crystal; space group; system; functional; result; measured
BaB6 (barium boride); Pm-3m; -; GGA-PBE; "vL (polycrystal) 8.589 km/s; vt (polycrystal) 5.491 km/s; Debye temperature from elastic constants 804.9 K"; Debye temperature = 824 K
ordered Si0.5Ge0.5; P6_3/mmc; -; GGA-PBEsol; "vL (polycrystal) 5.031 km/s; vt (polycrystal) 2.471 km/s; Debye temperature from elastic constants 317.4 K"; -
Na3AgO; Pm-3m; -; MACE-MPA-0 (machine-learned potential); "vL (polycrystal) 4.289 km/s; vt (polycrystal) 2.459 km/s; Debye temperature from elastic constants 295.3 K"; -
ordered GeSe0.75S0.25; Pm-3m; -; MACE-MPA-0 (machine-learned potential); "vL (polycrystal) 4.541 km/s; vt (polycrystal) 2.532 km/s; Debye temperature from elastic constants 298.9 K"; -
cubic dicopper selenide; -; -; LDA; vL (polycrystal) 3.871 km/s; -
ordered Hf0.75Zr0.25N; Pm-3m; -; PET-OMat-S (machine-learned potential); "vL (polycrystal) 5.976 km/s; vt (polycrystal) 3.333 km/s; Debye temperature from elastic constants 485.8 K"; -
cubic YSn3; -; on the lattice of YIn3; MACE-MPA-0 (machine-learned potential); "vL (polycrystal) 3.808 km/s; vt (polycrystal) 1.618 km/s; Debye temperature from elastic constants 185.9 K"; unstrained YSn3 (Pm-3m): Debye temperature = 210 K (calorimetric)
rock-salt BaTe; Fm-3m; -; PET-OMat-S (machine-learned potential); "vL (polycrystal) 3.163 km/s; vt (polycrystal) 1.801 km/s; Debye temperature from elastic constants 168.1 K"; -